{"formula": "orthorhombic TaVO₅", "sg": "Pnma, #62", "case": "Pd substitutional on vanadium, on 1 of 4 sublattice sites", "xc": "HSE", "remark": "doubtful: the moment doesn't fit the electron count, so bands are partly filled on this k-mesh", "calculated largest gap near EF [eV]": 0.205, "calculated HOMO-LUMO energy gap ΔEHL [eV]": 0.000, "net spin magnetic moment per cell [Bohr magnetons]": 2, "largest local spin magnetic moment μ_spin [Bohr magnetons]": 0.755}
{"formula": "BiTaO4", "sg": "P-1", "case": "Sb substituting for Bi (site 2 of 2), 1 in 4", "xc": "HSE", "calculated largest gap near EF [eV]": 4.115, "calculated HOMO-LUMO energy gap ΔEHL [eV]": 4.115, "experiment": "undoped BiTaO4 (P-1): band gap 3.06 eV (powder, UV-vis diffuse reflectance)"}
{"formula": "beta-iron disilicide", "case": "Be substitutional on Si (site 1 of 2), x_Be = 6.25%", "xc": "HSE", "calculated largest gap near EF [eV]": 1.012, "calculated HOMO-LUMO energy gap ΔEHL [eV]": 1.012, "net spin magnetic moment per cell [Bohr magnetons]": 2, "largest local spin magnetic moment μ_spin [Bohr magnetons]": 1.701, "experiment": "undoped FeSi2 (β, Cmce): band gap 0.85 eV (direct)"}
{"formula": "La3AgSnSe7", "sg": "P63", "xc": "MGGAC", "calculated largest gap near EF [eV]": 2.119, "calculated HOMO-LUMO energy gap ΔEHL [eV]": 2.119}
{"formula": "orthorhombic Rb₂As₃", "sg": "Fmmm, #69", "case": "neutral interstitial O, simulation box of 30 atoms", "xc": "RS-DDH", "calculated largest gap near EF [eV]": 1.011, "calculated HOMO-LUMO energy gap ΔEHL [eV]": 1.011}
{"formula": "orthorhombic SrY₂Te₄", "sg": "Cmcm, #63", "case": "Bi substitutional on Te (next to 4 Y), on 1 of 16 sublattice sites", "xc": "HSE", "remark": "doubtful: a hybrid seldom loses a moment, so this one has probably kept a false state from its start", "calculated largest gap near EF [eV]": 0.476, "calculated HOMO-LUMO energy gap ΔEHL [eV]": 0.000, "net spin magnetic moment per cell [Bohr magnetons]": 0.000, "largest local spin magnetic moment μ_spin [Bohr magnetons]": 0.000}
{"formula": "K3NaP2O6F2", "sg": "P-3m1", "case": "neutral Li interstitial, 28-atom cell", "xc": "vdW-DF-cx", "calculated largest gap near EF [eV]": 4.317, "calculated HOMO-LUMO energy gap ΔEHL [eV]": 0.000}
{"formula": "cubic CsKSiH₆", "sg": "F4̄3m, #216", "case": "Sb substitutional on Si, on 1 of 8 sublattice sites", "xc": "r²SCAN", "remark": "doubtful: the moment doesn't fit the electron count, so bands are partly filled on this k-mesh", "calculated largest gap near EF [eV]": 1.902, "calculated HOMO-LUMO energy gap ΔEHL [eV]": 0.000}
{"formula": "CaSeO4", "sg": "Cmce", "case": "S substituting for O (site 1 of 3), 1 in 16", "xc": "revPBE0", "calculated largest gap near EF [eV]": 5.285, "calculated HOMO-LUMO energy gap ΔEHL [eV]": 5.285}
{"formula": "orthorhombic potassium silver carbonate", "sg": "Ibca, #73", "case": "S substitutional on O (4-fold site), on 1 of 12 sublattice sites", "xc": "HSE", "calculated largest gap near EF [eV]": 3.739, "calculated HOMO-LUMO energy gap ΔEHL [eV]": 3.739}
{"formula": "ilmenite-type zinc metagermanate", "sg": "R3̄, #148", "case": "Zr substitutional on Zn, on 1 of 8 sublattice sites", "xc": "HSE", "calculated largest gap near EF [eV]": 2.638, "calculated HOMO-LUMO energy gap ΔEHL [eV]": 1.906}
{"formula": "tetragonal AgCu₂BiF₈", "sg": "I4̄, #82", "case": "neutral Ag-on-Cu antisite (site 2 of 2), simulation box of 24 atoms", "xc": "HSE", "remark": "doubtful", "calculated largest gap near EF [eV]": 2.139}
{"formula": "monoclinic Y₆ScGaN₈", "sg": "P2/m, #10", "xc": "HSE", "calculated largest gap near EF [eV]": 1.287, "calculated HOMO-LUMO energy gap ΔEHL [eV]": 1.287}
{"formula": "trigonal Mo₃S₅Se", "sg": "P3m1, #156", "xc": "LDA", "calculated largest gap near EF [eV]": 0.620, "calculated HOMO-LUMO energy gap ΔEHL [eV]": 0.620}
{"formula": "orthorhombic LuSBr", "sg": "Pmmn, #59", "xc": "HISS", "calculated largest gap near EF [eV]": 4.283, "calculated HOMO-LUMO energy gap ΔEHL [eV]": 4.283}
{"formula": "Rb4MoS4", "sg": "P-43m", "case": "neutral S vacancy, 36-atom cell", "xc": "GGA-PBEsol", "calculated largest gap near EF [eV]": 0.340, "calculated HOMO-LUMO energy gap ΔEHL [eV]": 0.340}